compound, space group, experiment, method, volume [Å³ per atom]
BaCo₂Ge₂, I4/mmm, -, DFT-r2SCAN, 20.2
ScAu4In, I-4, -, DFT-r2SCAN, 19.3
YBi12O20, I23, -, DFT-r2SCAN, 16.1
ZnAlSbTe, Pmn2₁, -, r²SCANh, 28.9
Y₄C₂Cl₅, Immm, -, DFT-r2SCAN, 21.4
Bi4Al2S9, P-3c1, -, HSE06+D3, 22.8
CaC2O4, Pmna, -, DFT-r2SCAN, 15.6
Cu₂InGaTe₄, I4̄, -, DFT-r2SCAN, 28.8
Pd₆Ag₅Ga, Immm, -, DFT-r2SCAN, 15.8
HfGeTe₄, Cmc2₁, "volume = 29.03 Å³/atom (290 K, diffraction)", r²SCAN+D4, 30.1
AlGe, Pnnm, -, DFT-r2SCAN, 21.4
SmZn2, Imma, volume = 21.01 Å³/atom (diffraction), DFT-r2SCAN, 20.6
Sc₂VCo₃, R3̄m, -, DFT-r2SCAN, 13.7
Cs₂HgAsBr₆, Fm3̄m, -, r²SCAN+rVV10, 33.9
HgTa₂O₆, Pbcn, -, DFT-HSE06, 12.6
CrFeAs₂, Pnnm, -, DFT-r2SCAN, 16.1